Calculated properties

PBE0 predicts that Li<sub>3</sub>BiTe<sub>3</sub> (No. 161) has a calculated E<sub>gap</sub> of 2.84 eV.
DFT-PBE gives B13Ge2 (R-3m) an E<sub>form</sub> of 0.34 eV per atom.
DFT (r2SCAN) gives SrFe2Mn2O8 (R-3) a largest atomic spin magnetic moment of 3.880 μB.
DFT-PBE gives PrTiO3 (R-3c) (+2% biaxial strain in the (0001) plane) a lattice parameter along the a axis of 5.695 angstrom, a unit-cell edge length c of 13.23 angstrom, a calculated density of 6.350 g/cm^3, a mean NN distance of 2.105 angstrom, a shortest Ti–neighbor distance in the first coordination shell of 2.020 angstrom and a d<sub>max</sub> from Ti to its first coordination shell of 2.020 angstrom.
DFT-PBE predicts that La<sub>3</sub>Ni<sub>4</sub>Si<sub>4</sub> (No. 71) has a net spin moment of 0.00 μB/atom.
DFT-PBEsol gives SnGeSi<sub>5</sub>C<sub>5</sub> (No. 8) ((001) in-plane biaxial strain of -2%) a mean density of states in a window of roughly ±0.4 eV centred on E<sub>F</sub> of 0.145 states/eV per atom, a strain energy per atom of 8.200 meV atom⁻¹ and an average in-plane normal stress (+ tensile, − compressive) of -4.053 GPa.
PET-OMat-S (machine-learned potential) predicts that LiAu<sub>2</sub> (No. 164) has an E<sub>form</sub> of -0.35 eV per atom.
GFN1-xTB (tight binding) predicts that TiO2 (Fd-3m) (+3% biaxial strain in the (001) plane) has a volume of 21.5 Å^3/atom. As measured, unstrained TiO2 (P42/mnm) has a volume of 10.40 Å³/atom (diffraction).
DFT-PBEsol predicts that MgZn<sub>2</sub>Te<sub>3</sub> (No. 115) (under +2.25% shear between [100] and [001]) has an orientationally averaged effective hole mass (harmonic average) of 0.285 m_e, a strain energy per atom of 1.065 meV atom⁻¹ and a shear stress component of 0.505 GPa.
DFT (r2SCAN) gives Zn<sub>3</sub>S<sub>2</sub>Se (No. 8) a volume of 20.6 Å^3/atom.
DFT-PBEsol predicts that ZrTiN2 (P4/mmm) (+1% uniaxial strain along [001]) has a volume of 10.8 Å^3/atom.
optB88-vdW predicts that WAl (No. 123) has an E<sub>form</sub> of 0.08 eV per atom.